DFT results

* CuPb3Se2Te2 in Pm: SevenNet-0 (machine-learned potential) lowest optical phonon at the zone centre (negative if imaginary) 23.11 cm⁻¹
* Be3S4Se2Zn3 in Cm, +1% uniaxial strain along [001]: DFT-PBE mean electron mass 0.22 electron masses
* AlBN3Sc in P-3m1: DFT-PBEsol volume 10.2 Å³ per atom
* rhombohedral AlBiO3, -2.25% biaxial strain in the (0001) plane, other dimensions held: DFT (r2SCAN) hole mass (harmonic mean over directions) 1.675 m_e, energy relative to the unstrained cell 16.93 meV/atom, mean in-plane stress, positive in tension -10.99 GPa
* CoIr2RuSi8 in P2/m, +3% uniaxial strain along [010]: DFT-PBE lattice constant a 6.865 Å, lattice constant b 4.001 Å, lattice constant c 6.893 Å, density 7.156 g/cm³, mean distance to the nearest neighbour 2.373 Å, shortest distance from Ru to its first shell of neighbours 2.415 Å
* Tl2BrCl in P4/mmm: DFT-PBE volume 31.9 Å³ per atom
* CoNiCu2 in Imm2, +3% uniaxial strain along [001], other dimensions held: DFT-PBEsol mean distance to the nearest neighbour 2.464 Å, shortest distance from Ni to its first shell of neighbours 2.464 Å, longest distance from Ni to its first shell of neighbours 2.531 Å
* Ti3NiSi4 in Pm, +1.5% biaxial strain in the (001) plane: DFT-PBEsol volume 13.8 Å³ per atom
* titanium monoselenide in Pm-3m: PW91 density of states within about 0.4 eV of the Fermi level 0.658 states/eV per atom
* manganese ditelluride in Pa-3: rev-vdW-DF2 net moment 1.00 μB per atom
* TiVO4 in Pc, -3% biaxial strain in the (010) plane: DFT-PBEsol volume 9.8 Å³ per atom
* GeN4Si2Zn in I-4, at 6 GPa: DFT-PBE volume 11.2 Å³ per atom
* MoN2Zr in Pnnm: DFT-PBEsol density 8.197 g/cm³, mean distance to the nearest neighbour 2.219 Å
* ilmenite magnesium metastannate: DFT-PBEsol (remark: doubtful) birefringence (extraordinary less ordinary index) -0.093
* SnGeSeTe in Pmn21: DFT (LDA) (remark: doubtful: the gap is so narrow that the bands may be inverted) hole mass (harmonic mean over directions) 0.181 m_e
* h-tungsten trioxide in P6/mmm: DFT-PBE calculated band gap 0.67 eV [observed: WO3 (hexagonal, P6/mmm): optical gap 3.17 eV (nanostructure, hydrothermal nanosheet film grown with 20% ethanol, UV-Vis Tauc plot)]
* PbSn in Pm-3m: r2SCAN+rVV10 volume 28.5 Å³ per atom
* Ga3N8V3 in P-6, -1.6% uniaxial strain along [11-20]: DFT-PBEsol volume 12.8 Å³ per atom
* BYNO in Fm-3m, +1% biaxial strain in the (111) plane: PET-MAD-S 1.6+D3(BJ) (machine-learned potential) (remark: without LO-TO splitting) top optical phonon 782 cm⁻¹ [observed: unstrained Ba2YNbO6 (Fm-3m): highest zone-centre phonon 806 cm⁻¹ (powder, Raman)]
* CaCu5-type Cu5Sr in P6/mmm, +4.5% biaxial strain in the (0001) plane, other dimensions held: PET-OMat-S (machine-learned potential) energy relative to the unstrained cell 30.15 meV/atom, mean in-plane stress, positive in tension 6.060 GPa
* Dy2In3Mn14 in R-3: DFT-PBE energy of formation 0.21 eV per atom
* Ga3Hf5 in P63/mcm, -1.2% biaxial strain in the (0001) plane: DFT-PBEsol density of states within about 0.4 eV of the Fermi level 0.683 states/eV per atom, energy relative to the unstrained cell 5.150 meV/atom, mean in-plane stress, positive in tension -3.718 GPa
* WGeSiO6 in P2, +0.8% biaxial strain in the (010) plane: rev-vdW-DF2 volume 17.0 Å³ per atom
* Al6GaSb7 in R3m: DFT-PBE volume 30.2 Å³ per atom
* Au5Rb in P6/mmm, on the lattice of KAu5: DFT-PBE density of states within about 0.2 eV of the Fermi level 0.218 states/eV per atom
* In6PAs4Sb in P3m1: PET-OMat-S (machine-learned potential) energy of formation -0.19 eV per atom
* Fe4Ni in Fmmm, +1% biaxial strain in the (001) plane: MACE-MPA-0 (machine-learned potential) energy relative to the unstrained cell 2.377 meV/atom, mean in-plane stress, positive in tension 3.165 GPa
* ordered CuAl0.25Ga0.75O2 in P-3m1: DFT-PBE (remark: doubtful) hole mass (harmonic mean over directions) 1.789 m_e
* KO4TiY in P4/nmm: DFT-PBEsol (remark: doubtful) hole mass (harmonic mean over directions) 2.286 m_e
* InN3Sc2 in I4/mmm, -0.5% biaxial strain in the (001) plane: PET-MAD-S 1.6 (machine-learned potential) energy relative to the unstrained cell 0.683 meV/atom, mean in-plane stress, positive in tension -1.885 GPa
* indium sulfide in Cc: HSE06@PBE calculated band gap 2.52 eV [observed: In2S3 (I41/amd): band gap 2.1 eV]
* ClMg2P in R3m: DFT-PBE (remark: without LO-TO splitting) top optical phonon 392 cm⁻¹